Compound & Symmetry & Case & Functional & Result & observed \\
\hline
TiZnGa$_2$ & P4/mmm, no. 123 & - & r2SCAN & D$_{calc}$ 7.07 g/cm^3; energy relative to the most stable decomposition products -8 meV atom⁻¹; E$_{coh}$ 3.37 eV/atom; DOS at the Fermi level 0.26 per eV per atom & - \\
Ca$_2$FeBrF$_6$ & P4mm, no. 99 & - & the learned potential PET-OMATPES, at its own relaxed structure and not DFT's & volume of the structure optimised with an ML potential alone 16.60 A^3/atom; formation energy after relaxation with a machine-learned potential only -2.993 eV/atom; energy above hull after MLIP-only relaxation 327 meV atom⁻¹ & - \\
LiFe$_2$Pd$_4$Cu & R$\bar{3}$m, no. 166 & - & r2SCAN & D$_{calc}$ 9.37 g/cm^3; energy relative to the most stable decomposition products 11 meV atom⁻¹; E$_{coh}$ 4.11 eV/atom; DOS at the Fermi level 0.61 per eV per atom & - \\
LaNiIr4 & Ima2 & - & r2SCAN & ΔH$_f$ -0.41 eV/atom & - \\
(C4H8O2)(Br2) & C2/m & - & r2SCAN+D4 & frequency of the most intense Raman mode above 50 cm⁻¹ 262 1/cm; differential Raman cross-section per unit volume of the most intense peak above 50 cm⁻¹ 5435.6 10⁻⁹ per cm and steradian; total Raman scattering efficiency above 50 cm⁻¹ (excluding LO modes) 8669.7 10⁻⁹ per cm and steradian; fraction of the total integrated Raman intensity in the strongest peak 63 %; maximum zone-center phonon frequency without the nonanalytic correction 3107 1/cm & - \\
Li$_4$Mg$_3$V$_2$N$_6$ & C2/m, no. 12 & - & r2SCAN+rVV10 & ΔH$_f$ -1.03 eV/atom & - \\
Tl$_2$Hg$_3$Se$_4$ & C2/c, no. 15 & compare: mixture & PBE against the same mixture & E(compound) − E(competing-phase mixture) in DFT-PBE -21 meV atom⁻¹ & - \\
NaBeP & P$\bar{6}$m2, no. 187 & - & r2SCAN+rVV10 & ΔH$_f$ -0.56 eV/atom & - \\
YAlTeO6 & P312 & - & an optimally tuned hybrid (PBE-based, with a spin-orbit correction) & calculated lowest direct band gap minus fundamental band gap from the optimally tuned hybrid 0.30 eV & - \\
ScSb$_2$S$_4$I & P2$_1$/m, no. 11 & - & HSE06 & calculated lowest direct bandgap 1.94 eV & - \\
KU$_2$O$_6$ & P4/nmm, no. 129 & - & r2SCAN & ΔH$_f$ -3.22 eV/atom & - \\
aluminum thiophosphate & P$\bar{4}$2c, no. 112 & - & r2SCAN+rVV10 & mean atomic volume 26.4 A^3/atom & AlPS4 (P222): volume = 23.99 Å³/atom (diffraction) \\
bismuth telluride iodide & P3m1, no. 156 & - & r2SCAN with spin-orbit coupling & r²SCAN conduction-band-edge Rashba constant 3.49 eV Å; proportion of conduction band edge spin polarization along one axis, r2SCAN meta-GGA 50 %; overall weight of one spin axis in the CB-edge spin texture with the r2SCAN meta-GGA 50 %; valence-band-edge valley splitting calculated with r²SCAN 0.000 meV & - \\
NaPbIF$_2$ & I4mm, no. 107 & - & HSE06+D3 & calculated lowest direct bandgap 4.08 eV; D$_{calc}$ 6.22 g/cm^3; energy relative to the most stable decomposition products 25 meV atom⁻¹ & - \\
Pb$_2$Cu$_5$O$_8$ & Imm2, no. 44 & - & the learned potential PET-MAD, at its own relaxed structure and not DFT's & volume of the structure optimised with an ML potential alone 13.67 A^3/atom; formation energy after relaxation with a machine-learned potential only -0.783 eV/atom; energy above hull after MLIP-only relaxation 70 meV atom⁻¹ & - \\
CeCr2Si2C & P4/mmm & - & PBE & ΔH$_f$ -0.49 eV/atom & - \\
Cd3Sb5O14 & R-3m & - & r2SCAN & ΔH$_f$ -1.45 eV/atom & - \\
Rb$_2$VO$_2$(AsO$_4$) & P2$_1$, no. 4 & - & r2SCAN & ΔH$_f$ -2.10 eV/atom & - \\
AgHgSI & Pmma & - & r2SCAN+rVV10 & magnetic moment per atom 0.00 μB/atom & - \\
Pb$_2$CrOsO$_6$ & P4/mmm, no. 123 & - & r2SCAN+U & D$_{calc}$ 10.27 g/cm^3 & - \\
Heusler Ni$_2$ZrGa & Fm$\bar{3}$m, no. 225 & - & r2SCAN & B$_0$ 167 GPa & - \\
Fe$_3$OsN$_4$ & I$\bar{4}$2m, no. 121 & - & r2SCAN & magnetic moment per atom 1.25 μB/atom & - \\
lutetium oxychloride & P4/nmm, no. 129 & - & r2SCAN+rVV10 & magnetic moment per atom 0.00 μB/atom & - \\
Cs$_3$TaS$_4$ & I$\bar{4}$3m, no. 217 & - & r2SCAN & D$_{calc}$ 3.89 g/cm^3; energy relative to the most stable decomposition products 65 meV atom⁻¹; E$_{coh}$ 4.21 eV/atom & - \\